DFT results

crystal	space group	system	experiment	method	remark	result
ordered W0.5Mo0.5O2	P-6m2	-1% uniaxial deformation along [1-100]	-	DFT (LDA)	-	strain energy 1.632 meV/atom; uniaxial stress (tension positive) -4.938 GPa
PdNiIn2Sn4	P-3m1	-	-	DFT-PBE	-	volume 24 A^3/atom
LuGaPAs	Pmm2	-	-	PET-OMat-S (machine-learned potential)	without LO-TO splitting	maximum zone-center phonon frequency (no LO-TO splitting) 298 1/cm
InAl2P3	Cmc21	-	-	PET-OMat-S (machine-learned potential)	-	modulus of rigidity (Hill average) 41.03 GPa; Young's modulus E in the Hill approximation 103.9 GPa; Hill-averaged Poisson ratio 0.266; empirically estimated Vickers hardness 6.195 GPa; polycrystalline longitudinal elastic wave velocity vl 6.323 km/s; aggregate shear-wave velocity VS 3.570 km/s
Zn6S4SeTe	P3m1	-	-	DFT-r2SCAN	-	volume 22 A^3/atom
GaB5N5P	P3m1	under biaxial strain of -1.2% in the (0001) plane	-	DFT-PBE	-	near-Fermi-level density of states (DOS, window half-width ≈ 0.4 eV) 0.048 states/eV per atom; strain energy 4.332 meV/atom; average in-plane normal stress (+ tensile, − compressive) -7.324 GPa
Y2AlSi2	Immm	-	a = 4.05, b = 5.748, c = 8.663 Å (diffraction, on the paper's own axes)	DFT-r2SCAN	-	a-axis lattice constant 4.078 Å; lattice parameter b 5.699 Å; lattice constant c 8.753 Å; theoretical density 4.261 g cm⁻³; average nearest-neighbour interatomic distance 2.682 Å; shortest bond length from Al to its first coordination sphere 2.624 Å
Y2Al3N5	Immm	-	-	DFT-PBE	-	volume 11 A^3/atom
TiO2	P3221	-	TiO2 (phase not stated): shear modulus 115 GPa; TiO2 (rutile, P42/mnm): Young's modulus 283 GPa (ceramic)	rigid-ion Morse (force field)	-	modulus of rigidity (Hill average) 17.84 GPa; Young's modulus E in the Hill approximation 50.03 GPa; elastic stiffness c11 115.4 GPa; elastic stiffness c12 60.32 GPa; elastic stiffness c13 76.15 GPa; elastic stiffness c33 115.8 GPa
trigonal SbI3	-	under biaxial strain of -0.5% in the (0001) plane	-	PBE+D3(BJ)	-	strain energy 0.205 meV/atom; average in-plane normal stress (+ tensile, − compressive) -0.161 GPa
ordered Ga0.25Al0.75N	P3m1	under biaxial strain of -1% in the (0001) plane	-	DFT-PBEsol	-	lattice strain Δd/d0 of the (0001) planes 0.543 %
Fe3Co2Ni3	P-4m2	-	-	PET-OMat-S (machine-learned potential)	-	volume 11 A^3/atom
Co3Ni4Al4	P3m1	-	-	DFT-PBEsol	-	volume 12 A^3/atom
Al2Ge2O5	P-3m1	-	-	vdW-DF-cx	doubtful: the gap is so narrow that the bands may be crossed or inverted	calculated bandgap 0.0 eV
InP	P63/mmc	-	InP (F-43m): volume 25.27 Å³/atom (diffraction)	GFN1-xTB (tight binding)	-	volume 21 A^3/atom
ThSi	P63/mmc	+3% uniaxial deformation along [0001]	unstrained ThSi (Pnma): volume 24.08 Å³/atom (diffraction)	DFT-r2SCAN	-	volume 35 A^3/atom
Ta3SnS6	P63/mcm	under biaxial strain of +1% in the (11-20) plane	-	DFT-PBE	-	near-Fermi-level density of states (DOS, window half-width ≈ 0.4 eV) 0.256 states/eV per atom
rock-salt SrTe	Fm-3m	-	smallest direct gap 3.6 eV (optical spectroscopy)	DFT-PBEsol	-	calculated bandgap 1.6 eV
SnCdO2	P4mm	pressure: 6 GPa	-	DFT-PBE	doubtful: the gap is so narrow that the bands may be inverted	electron band mass 0.35 m0
ordered Ta0.4Nb0.6As	C2/m	-	-	DFT-PBEsol	-	near-Fermi-level density of states (DOS, window half-width ≈ 0.2 eV) 0.602 states/eV per atom
CuBrCl	-	isolated sheet	-	DFT-r2SCAN	-	CBM depth below vacuum 6.1 eV
PtPdNi2	I4/mmm	-	-	WC	-	near-Fermi-level density of states (DOS, window half-width ≈ 0.2 eV) 1.533 states/eV per atom; average vF 2.596 10⁵ m/s; spin polarization near the Fermi level -64.00 %; largest local spin magnetic moment μ_spin 0.780 Bohr magnetons
antifluorite Ir2P	-	-	-	PET-OMat-S (machine-learned potential)	-	lowest zone-center optical phonon frequency (negative if imaginary) 172.3 1/cm
PtPdNi2Si4	Pm	-	-	SevenNet-l3i5 (machine-learned potential)	-	volume 14 A^3/atom